Simulation summary

| compound | symmetry | case | experiment | theory | remark | atomic volume [A^3/atom] |
|---|---|---|---|---|---|---|
| PtS2 | R-3m | at 4 GPa | PtS2 (P-3m1) at ambient pressure: volume = 18.26 Å³/atom (diffraction) | rev-vdW-DF2 | - | 20.2 |
| ZrGe | Pnma, orthorhombic | - | - | r²SCAN | - | 18.8 |
| LaRh6Ge4 | P-6m2, hexagonal | - | - | SevenNet-0 (machine-learned potential) | - | 16.2 |
| La3Cu2Sn4 | C2/m | -2% biaxial strain in the (100) plane | - | r²SCAN | - | 26.1 |
| Hf6SnBi2 | P-62c | - | - | GGA-PBEsol | - | 22.3 |
| CaPtGa6 | P4/mmm, tetragonal | biaxial ε∥ = -0.5%, (001) plane | - | r²SCAN | - | 18.7 |
| EuIr4Rh4Co4 | I4/mmm, tetragonal | - | - | PBE+U | - | 15.3 |
| TiPt3Al5 | Imm2 | - | - | PET-OMAD-S (machine-learned potential) | - | 17.3 |
| Cd4SSe2Te | Amm2, orthorhombic | P = 2 GPa | - | r²SCAN | - | 28.4 |
| PdPt6 | C2/m, monoclinic | - | - | r²SCAN | - | 15.3 |
| ScAg2O4 | I4_1/a, tetragonal | ε_[001] = -0.75%, uniaxial | - | GGA-PBEsol | - | 11.3 |
| BeCu2GeTe4 | I-4, tetragonal | - | - | LDA | - | 24.2 |
| M-type LuTaO4 | C2/c, monoclinic | biaxial ε∥ = -0.5%, (001) plane | unstrained LuTaO4 (P2/c): volume = 11.92 Å³/atom (diffraction) | r²SCAN | - | 11.8 |
| WPd2Pt | I4/mmm, tetragonal | - | - | EAM (force field) | - | 15.8 |
| Mg3MnO4 | Pmmm, orthorhombic | biaxial ε∥ = +1.6%, (010) plane | - | LDA | - | 9.5 |
| WSSe | P-6m2, hexagonal | biaxial ε∥ = -0.5%, (0001) plane | - | rev-vdW-DF2 | - | 19.1 |
| Pt5CuP | P4/mmm, tetragonal | - | - | GGA-PBEsol | - | 14.6 |
| Y4SbTe3S | Cm, monoclinic | - | - | GGA-PBEsol | - | 29.1 |
| Hg2SSe | Pmmn | - | - | GGA-PBEsol | - | 21.7 |
| Nb5W4Co | P4/mmm, tetragonal | biaxial ε∥ = -1.5%, (100) plane | - | GGA-PBEsol | not the ground state; doubtful | 15.7 |
| Ta2W3Sn | Cmmm, orthorhombic | - | - | r²SCAN | - | 17.2 |
| Ti2CSi MAX phase | - | - | - | PET-OMat-S (machine-learned potential) | - | 13.0 |
| MoInO2 | R-3m | - | - | GGA-PBEsol | - | 12.9 |
| C6H16O14 | P-1 | - | volume = 7.50 Å³/atom (295 K, diffraction) | HSE06+D3 | - | 7.2 |